First-principles data

Task: estimate the r2SCAN meta-GGA result for Be2Na2PAs (P-6m2, no. 187).
Answer: volume 18 Å³/atom

Q: What does MS0 give for Mg6Al2N (Fm-3m)?
A: The volume is 18 Å³/atom.

Q: What does DFT (PBEsol) give for Al3CuSc2 (P-6m2, no. 187)?
A: The volume is 17 Å³/atom.

Q: What does PET-OMat-S+D3(BJ) (machine-learned potential) give for lithium niobite (NbLiO2) (-2% [11-20] uniaxial strain)?
A: The volume is 9 Å³/atom.
In the lab, unstrained NbLiO2 (P63/mmc) shows a volume of 9.66 Å³/atom (diffraction).

Q: What does PET-OMat-S (machine-learned potential) give for Al4CoRu2 (R-3m, no. 166) (-2% [11-20] uniaxial strain)?
A: The volume is 14 Å³/atom.

Task: estimate the DFT-LDA result for Au2TiHf (P4mm, no. 99) (biaxially strained by -1.5% in the (001) plane).
Answer: volume 17 Å³/atom

Q: What does HSE06 hybrid DFT give for AlGaIn2Sb4 (Amm2, no. 38)?
A: The volume is 32 Å³/atom.

Task: estimate the EAM (force field) result for Ni2PtMo (I-4m2, no. 119).
Answer: volume 13 Å³/atom

Task: estimate the vdW-DF-cx result for Ag4Br3I (Pm-3m, no. 221).
Answer: volume 25 Å³/atom

Task: estimate the MACE-MPA-0 (machine-learned potential) result for Ag4Sn (I4/m).
Answer: volume 19 Å³/atom

Task: estimate the r²SCAN+SOC result for Nb2TaCN2 (Cm, no. 8).
Answer: volume 11 Å³/atom

Q: What does HSE06 hybrid DFT give for ZnV2Nb3 (Cmmm, no. 65) (remark: doubtful: it relaxed to a cell whose proportions differ from the given one's by over 8%)?
A: The volume is 16 Å³/atom.

Q: What does LAK give for PdSrSb (P-6m2, no. 187)?
A: The volume is 28 Å³/atom.

Task: estimate the MACE-MPA-0 (machine-learned potential) result for Ag2CuRbTeSe (Cm, no. 8).
Answer: volume 34 Å³/atom

Q: What does PET-OMat-S (machine-learned potential) give for Ti3Si2 (P4/mbm, no. 127)?
A: The volume is 15 Å³/atom.

Task: estimate the r2SCAN meta-GGA result for Sc2YLi3S3Te3 (P31m, no. 157) (biaxially strained by -0.8% in the (10-10) plane).
Answer: volume 25 Å³/atom

Task: estimate the DFT (PBEsol) result for RhZnF6 (R-3, no. 148) (biaxially strained by +0.8% in the (0001) plane).
Answer: volume 12 Å³/atom

Task: estimate the r²SCAN+rVV10 result for YGaAl2 (P4/mmm).
Answer: volume 19 Å³/atom

Task: estimate the r2SCAN meta-GGA result for VCdMgO4 (Cm, no. 8).
Answer: volume 12 Å³/atom

Q: What does r2SCAN meta-GGA give for ZrKCs2OH5 (I4mm, no. 107)?
A: The volume is 21 Å³/atom.

Q: What does r2SCAN meta-GGA give for Sn2CaSr3O8 (Pm, no. 6)?
A: The volume is 14 Å³/atom.

Q: What does DFT (PBEsol) give for PtRuW2 (I4/mmm, no. 139)?
A: The volume is 15 Å³/atom.

Q: What does r2SCAN meta-GGA give for AgAuNi10 (C2/m) (remark: doubtful)?
A: The volume is 12 Å³/atom.

Q: What does DFT (PBEsol) give for MnIn2S2Se2 (P1)?
A: The volume is 25 Å³/atom.